With r2SCAN+U, we obtain for orthorhombic MnFeSiO4 (space group Pnma) a largest atomic moment of 4.25 μB, a magnetisation of 0.00 T and a lead of parallel spins over the best other order of -22 meV per magnetic atom. Calculations on hexagonal RbCoH3 (space group P6_3/mmc) with r²SCAN yield a largest atomic moment of 0.95 μB, a magnetisation of 0.00 T, a size of the spin polarisation at Fermi level of 0.00 % and a lead of parallel spins over the best other order of -1 meV per magnetic atom. Calculations on rhombohedral Co4GaGe3 (space group R3) with r²SCAN yield a largest atomic moment of 0.89 μB, a magnetisation of 0.36 T, a size of the spin polarisation at Fermi level of 100 % and a lead of parallel spins over the best other order of 14.9 meV per magnetic atom. Calculations on Bi2FeGaO6 (space group P1) with r2SCAN+U yield a largest atomic moment of 3.77 μB, a magnetisation of 0.00 T and a lead of parallel spins over the best other order of -78 meV per magnetic atom. With r²SCAN, we obtain for trigonal NiHf2N2 (space group P-3m1) (remark: the magnetic order is undecided) a largest atomic moment of 0.26 μB, a magnetisation of 0.00 T, a size of the spin polarisation at Fermi level of 0.00 % and a lead of parallel spins over the best other order of -3 meV per magnetic atom. Calculations on orthorhombic Sc3As2 (space group Pnma) with r²SCAN (remark: the magnetic order is undecided) yield a largest atomic moment of 0.17 μB, a magnetisation of 0.09 T, a size of the spin polarisation at Fermi level of 4 % and a lead of parallel spins over the best other order of 3 meV per magnetic atom. With r²SCAN, we obtain for hexagonal Zr6MnBi2 (space group P-62m) a largest atomic moment of 3.02 μB, a magnetisation of 0.00 T, a size of the spin polarisation at Fermi level of 0.00 % and a lead of parallel spins over the best other order of -15 meV per magnetic atom. With r2SCAN+U, we obtain for tetragonal Ba3Mn2O7 (space group I4/mmm) a largest atomic moment of 2.58 μB, a magnetisation of 0.00 T and a lead of parallel spins over the best other order of -34.1 meV per magnetic atom. Calculations on tetragonal V3Se2 (space group I4/mmm) with r2SCAN+rVV10 (remark: the magnetic order is undecided) yield a largest atomic moment of 1.54 μB, a magnetisation of 0.00 T and a size of the spin polarisation at Fermi level of 0.00 %. With r2SCAN+U, we obtain for Ti2VO4 (space group Fdd2) a largest atomic moment of 2.00 μB and a magnetisation of 0.16 T. Calculations on cubic Co2ZrAl (space group Fm-3m) with r²SCAN yield a largest atomic moment of 1.26 μB, a magnetisation of 0.00 T, a size of the spin polarisation at Fermi level of 0.00 % and a lead of parallel spins over the best other order of -52 meV per magnetic atom. Measurements on it find a saturation moment per atom of 0.1975 μB. With r2SCAN+U, we obtain for La2MoO5 (space group P4/m) a largest atomic moment of 0.83 μB, a magnetisation of 0.00 T and a lead of parallel spins over the best other order of -30 meV per magnetic atom. With r²SCAN, we obtain for trigonal CrNiAs2 (space group P-3m1) a largest atomic moment of 2.99 μB, a magnetisation of 0.00 T, a size of the spin polarisation at Fermi level of 0.00 % and a lead of parallel spins over the best other order of -10 meV per magnetic atom. Calculations on triclinic Sr5Ti5O13 (space group P-1) with r²SCAN yield a largest atomic moment of 0.38 μB, a magnetisation of 0.16 T, a size of the spin polarisation at Fermi level of 97 % and a lead of parallel spins over the best other order of 16 meV per magnetic atom. With r²SCAN, we obtain for tetragonal RbPrMn4P4 (space group P4/mmm) (remark: 4f moments left out) a largest atomic moment of 3.52 μB, a magnetisation of 0.00 T, a size of the spin polarisation at Fermi level of 0.00 % and a lead of parallel spins over the best other order of -296 meV per magnetic atom. Calculations on rhombohedral La6OsO12 (space group R-3) with r²SCAN (remark: the magnetic order is undecided) yield a largest atomic moment of 0.90 μB, a magnetisation of 0.08 T and a lead of parallel spins over the best other order of 0.0 meV per magnetic atom. With r²SCAN, we obtain for orthorhombic ZrMnFe (space group Amm2) a largest atomic moment of 3.12 μB, a magnetisation of 0.72 T, a size of the spin polarisation at Fermi level of 10 % and a lead of parallel spins over the best other order of -34 meV per magnetic atom. Calculations on orthorhombic Ba2AgO3 (space group Immm) with HSE06 yield a largest atomic moment of 0.28 μB and a magnetisation of 0.00 T. With r²SCAN, we obtain for tetragonal W5Mn4Ru (space group P4/mmm) (remark: the magnetic order is undecided) a largest atomic moment of 2.71 μB, a magnetisation of 0.00 T, a size of the spin polarisation at Fermi level of 0.00 % and a lead of parallel spins over the best other order of -3 meV per magnetic atom. With HSE06, we obtain for rhombohedral SrNi4O8 (space group R-3m) a largest atomic moment of 1.70 μB, a magnetisation of 0.00 T and a lead of parallel spins over the best other order of -3 meV per magnetic atom. With r²SCAN, we obtain for orthorhombic CaCo2Ni3 (space group Cmmm) a largest atomic moment of 1.94 μB, a magnetisation of 0.71 T, a size of the spin polarisation at Fermi level of 62 % and a lead of parallel spins over the best other order of 23 meV per magnetic atom. With r2SCAN+U, we obtain for Ba2AlCr2F11 (space group P32) a largest atomic moment of 3.07 μB, a magnetisation of 0.00 T and a lead of parallel spins over the best other order of -8 meV per magnetic atom. Calculations on tetragonal Gd3Ag4Cd2 (space group I4/mmm) with r²SCAN (remark: the magnetic order is undecided) yield a largest atomic moment of 7.25 μB, a magnetisation of 0.00 T, a size of the spin polarisation at Fermi level of 0.00 % and a lead of parallel spins over the best other order of -21 meV per magnetic atom. Calculations on Mn2SiO4 (space group Pnma) with r2SCAN+U yield a largest atomic moment of 4.26 μB, a magnetisation of 0.00 T and a lead of parallel spins over the best other order of -22.9 meV per magnetic atom. In the lab, it shows an ordered moment of 5 μB (orthorhombic, for Mn, 4.2 K).